Computed values

AlB3N4 [Imm2], at 4 GPa; PBE+D3(BJ) (remark: doubtful); hole mass (harmonic mean over directions): 1.113 m_e
CaAgCoAs2 [I-4m2], -1.5% biaxial strain in the (001) plane; r²SCAN; density of states within about 0.4 eV of the Fermi level: 0.472 states/eV per atom; largest spin moment on one atom: 1.767 μB
IrCu3 [Cmmm], at 4 GPa; AM05; density of states within about 0.2 eV of the Fermi level: 0.549 states/eV per atom; mean Fermi velocity: 5.105 10⁵ m/s
NiTa2O6 [P-1], +2% biaxial strain in the (001) plane; PBEsol; lattice constant a: 5.079 Å; lattice constant b: 7.529 Å; lattice constant c: 9.047 Å; density: 7.649 g/cm³; mean distance to the nearest neighbour: 1.850 Å; shortest distance from Ta to its first shell of neighbours: 1.775 Å
tetragonal WO3 [P4/nmm]; PET-MAD-S 1.6 (machine-learned potential); bulk modulus: 147 GPa; vs lab value: WO3 (P21/c): bulk modulus 27 GPa
InScN2 [P3m1], at 9 GPa; HSE06; theoretical band gap: 1.52 eV
PbHgS2 [R3m]; LDA; hole mass (harmonic mean over directions): 0.631 m_e
cubic perovskite AgMgF3; PBEsol; formation energy: -2.43 eV per atom
TaWSe4, sheet, on the lattice of TaWS4; PBE; density of states within about 0.2 eV of the Fermi level: 0.652 states/eV per atom
In2GaAlS6 [P-6m2]; PW91; hole mass (harmonic mean over directions): 0.824 m_e
Ge2Sb2Te5 [Cm]; PBEsol; formation energy: -0.06 eV per atom; vs lab value: Ge2Sb2Te5 (layered tetradymite-like, P-3m1): formation enthalpy -96.16 kJ/mol, or -0.1107 eV/atom (298 K, silver-saturated, extrapolated from 455-505 K, EMF of galvanic cells)
Ge5Si9 [R3m]; RPBE (remark: doubtful: it includes the strain energy of another functional's geometry); formation energy: 0.06 eV per atom
CaFe2Ge2O8 [P-3]; PBE+U; formation energy: -2.17 eV per atom
TaSi7C8 [R3m]; revPBE; density of states within about 0.4 eV of the Fermi level: 0.163 states/eV per atom
bronze-phase TiO2, -0.75% axial strain in the [010] direction; PBEsol; volume: 11.8 Å³ per atom; vs lab value: unstrained TiO2 (P42/mnm): volume 10.39 Å³/atom (diffraction)
CSi3 [P3m1]; PBEsol; density of states within about 0.2 eV of the Fermi level: 0.240 states/eV per atom; mean Fermi velocity: 5.536 10⁵ m/s